Q: What does r2SCAN meta-GGA give for tetragonal Ta2WRu (space group P4/mmm) (remark: doubtful)?
A: The mean Fermi speed is 3.970 10⁵ m/s.

Q: What does DFT (PBEsol) give for anti-CdI2-type ditantalum carbide ((0001) in-plane biaxial strain of -2.4%) (remark: doubtful)?
A: The mean Fermi speed is 3.961 10⁵ m/s.

Task: estimate the DFT (PBE) result for α′-Ag3In.
Answer: mean Fermi speed 11.81 10⁵ m/s, G_VRH 20.50 GPa, polycrystalline Young's modulus (Hill) 56.64 GPa, elastic constant C11 92.04 GPa, elastic constant C12 73.73 GPa and elastic constant C44 34.85 GPa
In the lab, Ag3In (alloy, P63/mmc) shows a Young's modulus of 82.3 GPa (303 K, nanoindentation).

Q: What does r2SCAN meta-GGA give for NiAl3 (space group P-6m2) (remark: doubtful)?
A: The mean Fermi speed is 5.946 10⁵ m/s.

Task: estimate the vdW-DF-cx result for ZrTaCu2 (space group P-6m2) (remark: doubtful).
Answer: mean Fermi speed 3.333 10⁵ m/s

Task: estimate the r2SCAN meta-GGA result for B2 HfRu (remark: doubtful).
Answer: mean Fermi speed 6.930 10⁵ m/s

Task: estimate the WC result for trigonal RhCuAl2 (space group P3m1) (in the unit cell of AgCuAl2).
Answer: mean Fermi speed 5.376 10⁵ m/s

Task: estimate the DFT (PBE) result for cubic rhenium(VI) oxide.
Answer: mean Fermi speed 8.686 10⁵ m/s

Task: estimate the WC result for hcp Mg (space group P63/mmc) (at 1 GPa).
Answer: mean Fermi speed 10.31 10⁵ m/s

Task: estimate the LDA (VWN) result for tetragonal elemental lead (Pb) (space group I41/amd) (remark: doubtful).
Answer: mean Fermi speed 11.65 10⁵ m/s

Q: What does DFT-LDA give for tetragonal NiAgCu2 (space group P4/mmm) (remark: doubtful)?
A: The mean Fermi speed is 4.775 10⁵ m/s.

Task: estimate the optB86b-vdW result for B2 IrAl (-1.5% biaxial (001) strain at constant perpendicular cell length) (remark: doubtful).
Answer: mean Fermi speed 3.746 10⁵ m/s